GGA-PBE predicts that RuNiCuAl2 [I4mm] has a mean atomic volume of 13.1 A^3/atom.
GGA-PBEsol predicts that ordered Sn0.5Ge0.125Si0.375 [#25] (ε_biax = +1.2% in the (010) plane) has a mean atomic volume of 27.7 A^3/atom.
GGA-PBEsol predicts that Mo2RhRu3W2 [#6] (uniaxial strain ε = -3.6% along [100]) has a mean atomic volume of 14.3 A^3/atom.
CHGNet 0.3.0 (machine-learned potential) gives Hg2SeTe [R3m] a mean atomic volume of 33.6 A^3/atom.
PET-OMat-S (machine-learned potential) predicts that Cs2LiBiBr6 [P4/mmm] has a mean atomic volume of 39.1 A^3/atom.
GGA-PBEsol gives NiO6Pb2W [#225] a mean atomic volume of 12.3 A^3/atom.
GGA-PBEsol gives V2MoNiSi2 [R3m] a mean atomic volume of 13.7 A^3/atom.
PET-MAD-S 1.6 (machine-learned potential) predicts that Ir3SeTe5 [#8] (ε_biax = -1.6% in the (010) plane) has a mean atomic volume of 23.1 A^3/atom.
GGA-PBE predicts that C2N5Ti5V2 [#160] (ε_biax = +1.5% in the (0001) plane) has a mean atomic volume of 9.7 A^3/atom.
PET-OMat-S (machine-learned potential) gives CNNb2 [#166] a mean atomic volume of 11.3 A^3/atom.
Experiment gives Y2Zn17 (R-3m) a volume of 16.07 Å³/atom (diffraction). PET-OMat-S (machine-learned potential) gives Y2Zn17 [#166] a mean atomic volume of 16.1 A^3/atom.
SevenNet-0 (machine-learned potential) gives CoNi2PtSi4 [#6] (ε_biax = +2.4% in the (001) plane) a mean atomic volume of 13.0 A^3/atom.